Simulation summary

- BiPF10 [P-1, No. 2], (010) biaxial strain, ε = +3%: HSE06@PBE calculated lowest direct bandgap 3.930 eV
- rock-salt CsBr [Fm-3m]: PBE0@PBE calculated lowest direct bandgap 6.337 eV [experiment: CsBr (Pm-3m): band gap 7.3 eV]
- Ag2SnBr6 [Fm-3m, No. 225]: DFT (PBEsol) calculated lowest direct bandgap 0.488 eV
- HgBe3S2Se2 [Pmm2]: r²SCAN+D3(BJ) calculated lowest direct bandgap 1.874 eV
- LaSc2S4Br [P4/mmm], +4.5% shear strain between [001] and [100]: HSE06 hybrid DFT calculated lowest direct bandgap 1.522 eV
- wurtzite GeC [P63mc]: WC calculated lowest direct bandgap 2.680 eV
- In2ScAlN4 [P3m1, No. 156], at the lattice parameters of In2GaAlN4: DFT (PBE) calculated lowest direct bandgap 0.968 eV
- hexagonal CsCdBr3: PBE0 calculated lowest direct bandgap 4.668 eV [experiment: optical gap 4.1 eV (experimental value quoted from earlier work)]